DFT results

Q: What does rSCAN give for Ir2PtNiSi4 (iridium platinum nickel silicide) in Pm, monoclinic (under biaxial strain of -3% in the (100) plane)?
A: The average DOS within approximately ±0.2 eV of the Fermi level is 0.251 states/eV per atom.

Task: estimate the MEAM (force field) result for Fe5Co3 in Cmmm (+1.5% biaxial strain in the (001) plane, other dimensions held).
Answer: E_strain 6.824 meV per atom and average in-plane stress (tensile positive) 6.103 GPa

Q: What does r2SCAN meta-GGA give for C2N2S2Sr in C2/c, monoclinic (under biaxial strain of -1% in the (001) plane) (remark: doubtful)?
A: The CBM effective mass is 1.64 m_e.

Task: estimate the DFT (PBEsol) result for OsSi (osmium silicide) in Pm-3m, cubic (sheared by +3% between the [110] and [001] axes) (remark: doubtful).
Answer: average DOS within approximately ±0.2 eV of the Fermi level 0.137 states/eV per atom

Q: What does HSE06@PBE give for hexagonal CdTe?
A: The computed min. direct gap is 1.450 eV.
As measured, CdTe (P63mc) has a band gap of 1.47 eV (film, UV-Vis absorption).

Q: What does Stillinger-Weber (force field) give for Cd6S3SeTe2 in P3m1, trigonal?
A: The bulk modulus is 51 GPa.

Task: estimate the DFT (PBEsol) result for Hf4Tl3 intermetallic in P6/mmm, hexagonal.
Answer: computed band gap E_g 0.0 eV

Task: estimate the DFT (PBE) result for SiGe in Pm.
Answer: ΔH_f 0.0 eV/atom